First-principles data

Compound, Symmetry, Case, Method, Remark, Result, measured
NbTl2FrS4, I-42m, -1.6% uniaxial deformation along [110], PET-MAD-S 1.6+D3(BJ) (machine-learned potential), -, ΔE vs. the undeformed cell -1.103 meV/atom; uniaxial tensile stress (negative in compression) 0.181 GPa, -
Ir4Sb3AsSe4, R3, -, N12, -, heat of formation -0.4 eV/atom, -
Pb2RuBaO6, R-3, -, PBEsol, -, magnetic moment per atom 0.2 μ_B/atom, -
AgCuAl4, P4/mmm, on the lattice of AgCuGa4, WC, -, DOS near EF (about ±0.2 eV) 0.257 states/eV per atom, -
CdHgZn2Se4, Cm, -, HSE06, -, volumetric mass density 6.047 g/cm³; mean nearest-neighbour (NN) spacing 2.522 Å; unit cell dimension a 15.48 Å; unit cell dimension b 4.178 Å; unit cell dimension c 7.277 Å; angle between the a and c axes of the conventional cell 117.6 deg, -
Cu2ScBaSi2, P-3m1, -, PBEsol, -, electron-phonon resistivity at 300 K 31 μΩ-cm, -
HgAg2GeTe2Se2, C2, -, r2SCAN, -, volume 29 Å3/atom, -
In2LuAlSe6, R3, -, HSE06, -, theoretical energy band gap 1.5 eV, -
Fr4Na4Te3Se, I4mm, -, PBEsol, -, heat of formation -1.0 eV/atom, -
Al4BP5, R3m, -, GFN1-xTB (tight binding), without LO-TO splitting, highest Γ-point phonon frequency 641 cm-1, -
VCu2RbS4, Ama2, -, LC-ωPBE, -, volume 23 Å3/atom, "volume = 22.71 Å³/atom (293 K, diffraction)"
CaZnSi2, R-3m, -, PET-OMAD-S (machine-learned potential), -, min. optical phonon freq. at Γ (imag. as negative) 127.4 cm-1, -
Ni2LaP2, I4/mmm, -, PET-OMat-S (machine-learned potential), -, volume 16 Å3/atom, volume = 15.47 Å³/atom (diffraction)
MgBeZn2Se4, R3m, -, r2SCAN0, -, theoretical energy band gap 3.9 eV, -
Zn3PbSTe3, R3m, using the HgZn3STe3 cell parameters, PBEsol, without LO-TO splitting, highest Γ-point phonon frequency 314 cm-1, -
Ba4Zr3PbO12, Im-3m, -, r2SCAN, -, min. optical phonon freq. at Γ (imag. as negative) 51.64 cm-1; average high-frequency dielectric constant 4.588; directionally averaged long-wavelength refractive index 2.142; birefringence (ne − no) 0.000, -
A15 V3Pt, Pm-3n, -, HISS, without LO-TO splitting, highest Γ-point phonon frequency 309 cm-1, -
Zr3N4, C2/m, -, PBEsol, -, Γ-point frequency of the computational cell's topmost phonon branch 726.4 cm-1, -
SrAg4Sb2, R-3m, +3% uniaxial strain along [11-20], PBEsol, without LO-TO splitting, highest Γ-point phonon frequency 146 cm-1, -
Zn2HgBeS4, R3m, -, PBEsol, doubtful, static εr 11, -
Li5Br4F, R-3m, -, PET-MAD-S 1.6 (machine-learned potential), without LO-TO splitting, highest Γ-point phonon frequency 407 cm-1, -
CuRhScSi2, F222, -, AM05, -, volume 15 Å3/atom, -
La2AsO2, I4/mmm, -, r2SCAN, -, heat of formation -2.9 eV/atom, -
β-BeO, -, "uniaxial strain ∥ [001]: +1%, transverse dimensions constant", LDA, -, theoretical Eg (direct) 7.125 eV, "unstrained BeO (P63mc): band gap = 10.59 eV (ground-state structure, not zinc-blende)"
fluorite-type BaBr2, -, -, RPA@r2SCAN, -, heat of formation -2.7 eV/atom, BaBr2 (Pnma): formation enthalpy = -757.3 kJ/mol (298 K)
Cu3Au2, I4/mmm, at 3 GPa, HSE06, -, theoretical energy band gap 0.0 eV, -
TaAgCs2Se4, Fddd, -, HSE06, -, heat of formation -1.1 eV/atom, -
Si4GeC3, P-43m, biaxially strained by +1.6% in the (001) plane, PBEsol, -, volume 13 Å3/atom, -
Au2ScHgSi2, P-6m2, -, r2SCAN, -, volumetric mass density 10.42 g/cm³; mean nearest-neighbour (NN) spacing 2.630 Å; unit cell dimension a 4.227 Å; unit cell dimension c 7.163 Å; average distance from the Hg site to its 14 nearest neighbors 3.217 Å, -
NbBiO4, C2, using the BiVO4 cell parameters, r2SCAN, -, median of the energy distribution of optical transitions 7.395 eV, -
AlB2-type CaSi2, -, -, HSE06, -, volume 20 Å3/atom, CaSi2 (P-3m1): volume = 22.25 Å³/atom (diffraction)
Au3Ti2, C2/m, -, EAM (force field), -, B0 130 GPa, -